compound & symmetry & functional & enthalpy of formation [eV/atom] & measured \\
\hline
Na2AgBi & Cmme & r²SCAN+rVV10 & -0.28 & - \\
Bi$_{4}$FeS$_{7}$ & C2/m & r2SCAN & -0.42 & - \\
Li$_{2}$CrMn$_{3}$As$_{3}$ & C2/m & r2SCAN & -0.55 & - \\
K$_{3}$Lu$_{5}$O$_{9}$ & P$\bar{3}$1m & HSE06 & -3.00 & - \\
Ca$_{2}$Mn$_{2}$AsF$_{5}$ & I4mm & r²SCAN+U & -2.90 & - \\
MnTiI4 & P-3m1 & r²SCAN+U+rVV10 & -0.93 & - \\
FeO(OH) & Pna2$_{1}$ & PBE & -1.12 & FeO(OH) (Pnma): formation enthalpy = -560.8 kJ/mol (powder, 298.15 K, acid-solution calorimetry) \\
TcCl$_{4}$ & Pbca & r²SCAN+rVV10 & -1.04 & - \\
CsCl-type TlF & Pm$\bar{3}$m & HSE06 & -1.60 & TlF (distorted NaCl): formation enthalpy = -326 kJ/mol \\
LiIn$_{2}$F$_{7}$ & Aem2 & r2SCAN & -2.87 & - \\
CdNi2F6 & P42/mnm & r²SCAN+U & -2.34 & - \\
Ta$_{2}$WOs$_{3}$Si$_{3}$ & Ima2 & PBE & -0.37 & - \\
Tl3F7 & C2/c & r²SCAN+rVV10 & -2.00 & - \\
NiTiF$_{6}$ & P$\bar{3}$1c & r²SCAN+U & -3.14 & - \\
HgCl$_{2}$ & Cmc2$_{1}$ & r²SCAN+rVV10 & -0.84 & HgCl2 (HgCl2 type, Pnma): formation enthalpy = -55 kcal/mol (298 K) \\
TaIrSi & Pnma & r2SCAN & -0.88 & - \\
RbLiSiP$_{2}$ & P4$_{2}$22 & r²SCAN+rVV10 & -0.67 & - \\
VCl$_{3}$ & P$\bar{1}$ & r²SCAN+U & -1.49 & VCl3 (R-3): formation enthalpy = -581 kJ/mol (298 K) \\
LiZr$_{2}$Si$_{2}$ & P4/mbm & PBE & -0.66 & - \\
Ca$_{5}$Mn$_{3}$O$_{8}$ & F222 & r²SCAN+rVV10 & -2.74 & - \\
K2NaAlF6 & Fm-3m & r2SCAN & -3.47 & - \\
RbRh$_{2}$Sb$_{2}$ & I4/mmm & r2SCAN & -0.56 & - \\
ThRhSb & F-43m & optB86b-vdW & -1.01 & - \\
Sc2Mg3Zn7 & P-3m1 & r2SCAN & -0.26 & - \\
W3Re3Si2N6 & P3m1 & r2SCAN & -0.62 & - \\
TiB4CO6 & F-43m & r2SCAN & -2.29 & - \\
TiNbSn & P6$_{3}$/mmc & r2SCAN & -0.13 & - \\
K$_{3}$MoCl$_{5}$ & Cmcm & r²SCAN+U+rVV10 & -1.77 & - \\
Cr$_{2}$WN$_{4}$ & Fd$\bar{3}$m & PBE & -0.38 & - \\
C2 Pa1 Sc1 & I41/amd & r2SCAN & -0.62 & - \\
NaTcF$_{6}$ & R$\bar{3}$ & r2SCAN & -2.55 & - \\
NbVO3(OH) & Cc & r²SCAN+rVV10 & -2.40 & - \\